DFT results

| crystal | space group | case | functional | cell volume per atom [A^3/atom] | expt. |
|---|---|---|---|---|---|
| ordered Mg0.5Zn0.5S0.25Te0.75 | Pmm2, orthorhombic | - | MS0 | 28 | - |
| Ag2ZnSiS4 | I-4 | - | DFT-r2SCAN | 21 | - |
| Zn2Ni5FeC2 | I4/mmm, tetragonal | - | DFT-HSE06 | 10 | - |
| SnCdCu2Te2S2 | Fmm2, orthorhombic | - | vdW-DF2 | 29 | - |
| NiCuMo2 | Pmm2, orthorhombic | - | DFT-r2SCAN | 13 | - |
| copper indium sulfide (CuInS2) | R3m, rhombohedral | - | WC | 21 | CuInS2 (I-42d): volume 21.20 Å³/atom (diffraction) |
| Cd5S2Se2Te | R3m | - | DFT-r2SCAN | 23 | - |
| V5Ge | Cmmm, orthorhombic | at 10 GPa | DFT-PBEsol | 12 | - |
| NiW3Ta2 | R-3m, rhombohedral | - | MACE-MPA-0 (machine-learned potential) | 16 | - |
| A15 trichromium silicide | - | (111)-plane biaxial strain: -3% | DFT-r2SCAN | 11 | unstrained Cr3Si (Pm-3n): volume 11.81 Å³/atom (diffraction) |
| Nb4B2SnS | P-6m2, hexagonal | - | MACE-MPA-0 (machine-learned potential) | 15 | - |
| Rb2KIrO6 | Fm-3m | - | DFT-HSE06 | 18 | - |
| AsOF | P21, monoclinic | - | r2SCAN+D3(BJ) | 16 | - |
| Sb2O2Se | I4/mmm, tetragonal | - | MACE-MPA-0 (machine-learned potential) | 17 | - |
| TaMgN2 | R-3m, rhombohedral | - | r2SCAN+SOC | 10 | - |
| Ru2YGeSi | I4mm, tetragonal | - | DFT-HSE06 | 17 | - |